Simulation summary

Within r2SCAN+rVV10, Y₂ScBN₄ (Pmmm) (remark: doubtful: the gap is so narrow that the bands may be crossed or inverted) is found to have a computed smallest direct gap of 0.048 eV.
Within MN15-L, K₅CuAs₂ (R3̄m) is found to have a computed smallest direct gap of 0.957 eV.
B₄P₃As (Amm2) (at the lattice parameters of B₄P₃Sb) was studied in HSE06, where its computed smallest direct gap equals 2.112 eV.
Within HSE06+D3, C₂H₁₈CdN₂O₁₂S₂ (P1̄) is found to have a computed smallest direct gap of 6.836 eV.
When ScCuO2 (R-3m) is measured, the optical gap is 3.88 eV (3-layer polytype, powder, UV-vis absorption spectra). Within r2SCAN-L, delafossite ScCuO₂ (R3̄m) is found to have a computed smallest direct gap of 2.366 eV.
Experiment gives SrHfO3 (Pnma) a band gap of 6.1 eV (film, spectroscopic ellipsometry). cubic perovskite SrHfO₃ (Pmmm prior to relaxation) was studied in WC, where its computed smallest direct gap equals 4.115 eV.
Within HSE06, SnGe₂Si₃N₈ (Cc) is found to have a computed smallest direct gap of 4.387 eV.
Within LDA, C8H6F3NO (P-1) (at 1.5 GPa) is found to have a computed smallest direct gap of 3.226 eV.
Within HSE06, RbTaBr6 (R-3m) is found to have a computed smallest direct gap of 3.127 eV.
La3YLu2O9 (P3m1) (-2% biaxial strain in the (10-10) plane) was studied in r2SCAN, where its computed smallest direct gap equals 4.190 eV.
NaLaO2 (I41/amd) was studied in QSGW, where its computed smallest direct gap equals 6.114 eV.
Within HSE06, HfTiO₄ (P4̄2₁m) ((001) in-plane biaxial strain of +1%, no out-of-plane cell relaxation) is found to have a computed smallest direct gap of 3.996 eV.
Within HSE06, LiGeBiTe₃ (P3m1) is found to have a computed smallest direct gap of 1.399 eV, a modulus of rigidity (Hill average) of 14.92 GPa, a Hill-averaged Young's modulus of 38.86 GPa, a C11 of 71.20 GPa, a C12 of 21.18 GPa and a C13 of 17.86 GPa.
Within HSE06, Ba₂NiPdO₆ (R3) is found to have a computed smallest direct gap of 2.402 eV.
InGeS₃ (C2/m) (under 0.5 GPa pressure) was studied in SOGGA, where its computed smallest direct gap equals 0.891 eV.
CdPb₂Sn₃Te₅Se (Cm) was studied in HSE06, where its computed smallest direct gap equals 0.919 eV.
Li₂MoTe₄ (I4̄2m) was studied in GW (G₀W₀@r2SCAN), where its computed smallest direct gap equals 1.573 eV.
PbB2S4 (I422) (on the lattice of PbB2Se4) was studied in HSE06, where its computed smallest direct gap equals 3.046 eV and its orientationally averaged effective hole mass (harmonic average) equals 0.539 m_e.
KHBr2 (I4/mcm) (+1.5% shear strain between [001] and [100]) was studied in PBE0, where its computed smallest direct gap equals 6.174 eV.
Within M08-SO, CTe₂ (P4₂/mnm) is found to have a computed smallest direct gap of 3.790 eV.
Ag₂InAsSe₄ (I4̄) was studied in PBE0, where its computed smallest direct gap equals 2.390 eV.
MoPt2Se5Te (Cm) was studied in HSE06, where its computed smallest direct gap equals 0.493 eV.
Within TASK, HgZn₄Te₅ (R3m) is found to have a computed smallest direct gap of 1.393 eV.
In experiments on unstrained ScVO4 (I41/amd), the optical gap is 3.49 eV (77 K, lowest band of the luminescence excitation spectrum). Within HSE06, scheelite-type ScVO₄ (I4₁/a) (uniaxial [110] strain of -1.6%) is found to have a computed smallest direct gap of 3.960 eV, an E_strained − E_unstrained of 1.068 meV atom⁻¹ and a σ (uniaxial, tension positive) of -1.839 GPa.
Within HSE06, Sr2RhH5 (I4mm) is found to have a computed smallest direct gap of 1.239 eV.
Zn₄SSeTe₂ (P4̄m2) was studied in SCAN0, where its computed smallest direct gap equals 2.809 eV.
Sn₃Zn₂CdS₃Se₃ (Cm) was studied in AK13, where its computed smallest direct gap equals 1.761 eV.
Mg₃Zn₃Se₄Te₂ (P3m1) was studied in HSE06, where its computed smallest direct gap equals 1.933 eV.
Within M06-HF, CuGaOS (P2₁/c) is found to have a computed smallest direct gap of 7.574 eV and a median photon energy of the optical transitions of 14.11 eV.
Y4Ti3O12 (R-3) (on the lattice of La4Ti3O12) was studied in PBEsol, where its computed smallest direct gap equals 2.604 eV.
1T-Sc₂CCl₂ was studied in rVV10, where its computed smallest direct gap equals 1.126 eV.
Within B3LYP, YAlCl6 (C2) (+2% biaxial strain in the (001) plane, other dimensions held) is found to have a computed smallest direct gap of 6.155 eV.